Calculated properties

MgZn2SeTe2 (Imm2) was studied in PBEsol, where its highest phonon frequency at q = 0 for the cell used in the calculation equals 279.6 cm⁻¹.
Within mBEEF, Ta2WNb2 (No. 107) is found to have an average DOS within approximately ±0.2 eV of the Fermi level of 1.148 states/eV per atom.
MgSiSb2 (No. 8) was studied in PBEsol, where its volume per atom equals 29.9 Å^3/atom.
Ge3Si (C2/m) was studied in LDA, where its formation energy equals 0.01 eV atom⁻¹.
ditantalum pentoxide (No. 65) (+1.6% biaxial strain in the (010) plane) was studied in SevenNet-l3i5 (machine-learned potential), where its volume per atom equals 14.5 Å^3/atom. In experiments on unstrained Ta2O5 (Pmmm), the volume is 12.73 Å³/atom (diffraction).
RuPt2Zn (No. 123) was studied in PBEsol, where its volume per atom equals 14.2 Å^3/atom.
Within BEEF-vdW, Nb6AlIn2C3 (Cm) is found to have a volume per atom of 15.6 Å^3/atom.
Ba2LaS3 (No. 164) (on the lattice of Ca2LaS3) was studied in PET-OMat-S (machine-learned potential) (remark: without LO-TO splitting), where its maximum zone-center phonon frequency (no LO-TO splitting) equals 308 cm⁻¹.